{"compound": "Au3CuS2", "space_group": "No. 15", "method": "DFT (r2SCAN)", "first-step O2 uptake by mass [%]": 8.9}
{"compound": "α-CrPO4", "method": "r²SCAN+U", "transport spin polarization for the optimal current direction [%]": 0.0, "maximum altermagnetic splitting ΔE_max [eV]": 0.00, "mean altermagnetic spin-splitting energy ⟨ΔE⟩ [eV]": 0.000, "energy by which the lowest altermagnetic ordering is favored over its best non-AM competitor [meV per magnetic atom]": -2.6}
{"compound": "CrMn2Na3O6", "space_group": "No. 12", "method": "r²SCAN+U+rVV10", "V/N [Å^3/atom]": 10.4}
{"compound": "Be2ZrC2", "space_group": "No. 164", "method": "r²SCAN+rVV10", "magnetic moment per atom [μB/atom]": 0.00}
{"compound": "AlKRb2F6", "space_group": "No. 225", "method": "hybrid DFT (HSE06)", "calculated min. direct gap [eV]": 8.72, "crystal density [g/cm^3]": 3.50, "energy relative to competing phases [meV/atom]": -19, "expt.": "density = 3.554 g/cm³ (elpasolite, single crystal, 293 K, X-ray density, single-crystal X-ray diffraction)"}
{"compound": "Li3Ga2H12B", "space_group": "No. 1", "method": "DFT (r2SCAN)", "magnetic moment per atom [μB/atom]": 0.00}
{"compound": "TiLu2O5", "space_group": "No. 12", "method": "DFT (r2SCAN)", "crystal density [g/cm^3]": 8.03, "atomisation energy per atom [eV per atom]": 7.11}
{"compound": "Al3Na4I13", "space_group": "No. 215", "method": "DFT (PBE)", "crystal density [g/cm^3]": 1.56, "energy relative to competing phases [meV/atom]": 48, "atomisation energy per atom [eV per atom]": 2.48}
{"compound": "CoMnCr4C2", "space_group": "No. 26", "method": "DFT (PBE)", "V/N [Å^3/atom]": 9.5}
{"compound": "CoMgSm2O6", "space_group": "No. 14", "method": "r²SCAN+U", "formation energy per atom [eV per atom]": -2.87}
{"compound": "ScCuSrSe3", "space_group": "No. 63", "method": "hybrid DFT (HSE06)", "calculated min. direct gap [eV]": 1.81}
{"compound": "Co3O2(BO3)", "space_group": "P2/m", "method": "r²SCAN+U", "spin polarization ratio at the Fermi energy (absolute value) [%]": 68}
{"compound": "NaKS", "space_group": "No. 215", "method": "DFT (r2SCAN)", "V/N [Å^3/atom]": 28.2}
{"compound": "Co8Fe4La", "space_group": "No. 139", "method": "DFT (r2SCAN)", "maximum local moment m_max [μ_B]": 2.94, "magnetization [T]": 1.72, "spin polarization ratio at the Fermi energy (absolute value) [%]": 69, "energy of the lowest non-ferromagnetic order relative to the ferromagnetic state [meV per magnetic atom]": 220}
{"compound": "PdMnK2F6", "space_group": "No. 225", "method": "r²SCAN+U", "V/N [Å^3/atom]": 15.0}
{"compound": "NaBi3O4Cl2", "space_group": "Amm2", "method": "G0W0 with spin-orbit coupling", "calculated bandgap energy [eV]": 3.63, "expt.": "NaBi3O4Cl2 (alloy, I4/mmm): band gap = 3.04 eV (UV-vis diffuse reflectance)"}
{"compound": "VCaSiO5", "space_group": "No. 9", "method": "DFT (r2SCAN)", "formation energy per atom [eV per atom]": -3.06}
{"compound": "TcMnO3", "space_group": "No. 161", "method": "DFT (r2SCAN)", "crystal density [g/cm^3]": 6.09, "energy relative to competing phases [meV/atom]": 35, "atomisation energy per atom [eV per atom]": 5.37}
{"compound": "Ni2MoTa3", "space_group": "No. 42", "method": "DFT (r2SCAN)", "calculated bandgap energy [eV]": 0.00}
{"compound": "Ni3Li2O6", "space_group": "No. 2", "method": "r²SCAN+U", "magnetic moment per atom [μB/atom]": 0.00}
{"compound": "CsTlO2", "space_group": "R-3m", "method": "DFT (PBEsol)", "isochoric thermal pressure coefficient γV at 300 K calculated with PBEsol [MPa/K]": 4.17}
{"compound": "SnNi3B", "space_group": "No. 221", "method": "DFT (r2SCAN)", "Ni d-band centre (occupied states only) [eV]": -2.41}
{"compound": "Cr2C3N6", "space_group": "No. 12", "method": "r²SCAN+rVV10", "magnetic moment per atom [μB/atom]": 0.00}
{"compound": "OsNa5O6", "space_group": "No. 12", "method": "DFT (r2SCAN)", "crystal density [g/cm^3]": 4.70, "energy relative to competing phases [meV/atom]": -115, "atomisation energy per atom [eV per atom]": 4.16, "electronic DOS g(EF) [per eV per atom]": 0.14}
{"compound": "Ag3Na2KAs2", "space_group": "No. 166", "method": "DFT (r2SCAN)", "magnetic moment per atom [μB/atom]": 0.00}
{"compound": "Ca2MgP2", "space_group": "P21/c", "method": "DFT (r2SCAN)", "magnetic moment per atom [μB/atom]": 0.00}
{"compound": "PbTlRh3S2", "space_group": "No. 166", "method": "DFT (r2SCAN)", "crystal density [g/cm^3]": 9.82, "energy relative to competing phases [meV/atom]": 25, "electronic DOS g(EF) [per eV per atom]": 0.24}
{"compound": "HgPtRbCs", "space_group": "No. 216", "method": "DFT (r2SCAN)", "formation energy per atom [eV per atom]": -0.04}
{"compound": "NiC4N3", "space_group": "No. 69", "method": "r²SCAN+rVV10", "formation energy per atom [eV per atom]": 0.48}
{"compound": "MnNa2F4", "space_group": "No. 1", "method": "DFT (r2SCAN)", "remark": "the magnetic order is undecided", "maximum local moment m_max [μ_B]": 4.24, "magnetization [T]": 0.21, "energy of the lowest non-ferromagnetic order relative to the ferromagnetic state [meV per magnetic atom]": -22}
{"compound": "Cr2YRb4F12", "space_group": "No. 109", "method": "r²SCAN+U", "calculated bandgap energy [eV]": 2.16}
{"compound": "CuNi2Ca4C5", "space_group": "No. 12", "method": "DFT (r2SCAN)", "formation energy per atom [eV per atom]": -0.23}